As measured, KZrSnF7 (Pmna) has a volume of 15.50 Å³/atom (diffraction). With PBE0, we obtain for the potassium zirconium tin fluoride KZrSnF<sub>7</sub> (#62) a volume of 17.4 A^3/atom.

Calculations on Ag<sub>2</sub>HgGeSe<sub>4</sub> (#121) with r²SCAN yield an EPC constant λ at a p-type doping level of 0.1 holes/atom (r2SCAN) of 0.39, a r2SCAN logarithmically averaged phonon energy ħω_log at a doping of 0.1 holes per atom of 6.3 meV, a r2SCAN superconducting transition temperature from anisotropic theory with 0.1 holes per atom of 0.2 K and a r2SCAN superconducting transition temperature at a doping of 0.1 holes per atom of 0.2 K.

With Meep, on r2SCAN, we obtain for the calcium nickel antimonide CaNi<sub>4</sub>Sb<sub>2</sub> (#140) an extinction ratio of the wire grid at 365 nm of 23.4 dB and a pass-axis transmittance of the wire grid at 365 nm of 65 %.

With PBEsol, we obtain for the theta-dinickel silicide(11-20) surface (#194) (NSP calculation) a surface energy γ of 1.94 J m-2.

With r²SCAN, we obtain for HfZr2C2 (C2/c) a net spin moment of 0.00 μB/atom.

Calculations on MnAu<sub>2</sub>GeS<sub>4</sub> (#82) with r²SCAN yield a volume of 21.6 A^3/atom.

Experiment gives ZnSiAs2 (I-42d) a thermal conductivity of 14 W/(m K) (298 K). Calculations on chalcopyrite zinc silicon diarsenide with Boltzmann equation in the hybrid HSE06 yield a HSE06 BTE fraction of phonon thermal conductivity arising from intermode tunneling at 300 K of 0.76 %, a max/min LTC anisotropy at 300 K (DFT-HSE06 + BTE) of 1.03, a smallest eigenvalue of κ<sub>lat</sub> (HSE06, phonon BTE, T = 300 K) of 20.70 W/(m K), a mean frequency-normalised phonon linewidth at 300 K from HSE06 Boltzmann transport of 0.48 % and a κ<sub>l</sub>,avg (HSE06, T = 300 K) of 21.06 W/(m K).

Calculations on Sc<sub>5</sub>Si<sub>2</sub>Te<sub>2</sub> (#64) with r2SCAN, at 300 K with vibrations yield a r2SCAN volume at 300 K including vibrational effects of 21.73 A^3/atom.

Calculations on the lithium nickel oxide Li<sub>3</sub>Ni<sub>5</sub>O<sub>10</sub> (#1) with r2SCAN+U yield a bulk modulus B<sub>0</sub> of 110 GPa.

With r²SCAN, we obtain for SmRhSn (P-62m) a bulk modulus B<sub>0</sub> of 112 GPa.

With PBEsol, we obtain for the cobalt aluminum germanide Co<sub>5</sub>Al<sub>4</sub>Ge (#123) (remark: the magnetic order is undecided) a largest atom-resolved magnetic moment of 0.54 Bohr magnetons, a magnetic polarization J of 0.12 T, a magnitude of the spin polarisation of the Fermi-level density of states of 36 % and a lowest energy among non-FM spin configurations, referenced to FM of 1 meV per magnetic atom.

With r²SCAN, we obtain for the intermetallic Sc<sub>6</sub>MgNi<sub>2</sub>(101) surface (#71) (NSP calculation) a surface energy γ of 1.29 J m-2.

Calculations on Ta6O (C2/m) with r²SCAN yield a modulus of rigidity (G) of 85 GPa and a Young modulus of 227 GPa.

With PBEsol, with the gap widened to HSE06's, we obtain for hafnium disulphide (#164) (carriers: holes) an ε<sub>∞</sub> (scissor-corrected to the HSE06 gap) of 7.1 and a static dielectric constant ε<sub>0</sub> with a scissor correction to the HSE06 gap of 38.1.

With r²SCAN, we obtain for the (114) facet of technetium cobalt germanide Tc<sub>3</sub>Co<sub>4</sub>Ge (#139) a work function φ of 4.85 eV.

Experimentally, Fe2CoSi (F-43m) has a saturation moment per atom of 1.22 μB (polycrystal, 5 K, SQUID magnetometry at 5 T). Calculations on inverse Heusler Fe<sub>2</sub>CoSi (#216) with r²SCAN yield a largest atom-resolved magnetic moment of 2.81 Bohr magnetons, a magnetic polarization J of 1.42 T, a magnitude of the spin polarisation of the Fermi-level density of states of 15 % and a lowest energy among non-FM spin configurations, referenced to FM of 127 meV per magnetic atom.

Calculations on AlGeP (#156) with DD-RSH-CAM with spin-orbit coupling yield a computed energy band gap of 1.21 eV.

Calculations on Sc3IrZn2 (P-3m1) with r²SCAN yield a bulk modulus B<sub>0</sub> of 111 GPa.

With r²SCAN, we obtain for GeAs<sub>3</sub>S<sub>6</sub> (#146) a width of the transparency window above the lowest plasmon of 0.20 eV, a hyperbolic bandwidth of 0.03 eV, a chroma √(a*² + b*²) of 7, a L* value of 59, an a* of 4 and a b* color value (+ yellow, − blue) of -6.

With r2SCAN, at 300 K with vibrations, we obtain for the calcium rhodium boride Ca<sub>3</sub>Rh<sub>7</sub>B<sub>2</sub> (#166) a r2SCAN volume at 300 K including vibrational effects of 15.72 A^3/atom.

With r2SCAN+rVV10, we obtain for the bismuth indium selenide BiInSe<sub>3</sub> (#11) a modulus of rigidity (G) of 20 GPa and a Young modulus of 52 GPa.

With r2SCAN with the coupling to phonons, we obtain for intermetallic NbZn<sub>2</sub>Al (#123) a linear specific heat coefficient γ<sub>el</sub> (r2SCAN, incl. any SOC correction) of 2.32 mJ/(mol K²).

Calculations on Al<sub>5</sub>As<sub>3</sub>Se<sub>3</sub> (#8) with a fit to the RPA's screening (on r2SCAN's bands) yield an inverse screening length of 1.17 Å⁻¹.

Calculations on magnesium orthovanadate (#64) with r2SCAN+U+rVV10 yield a r2SCAN+U Boltzmann-transport lattice thermal conductivity κ<sub>l</sub> along the highest-κ direction at 300 K of 11.65 W/(m K).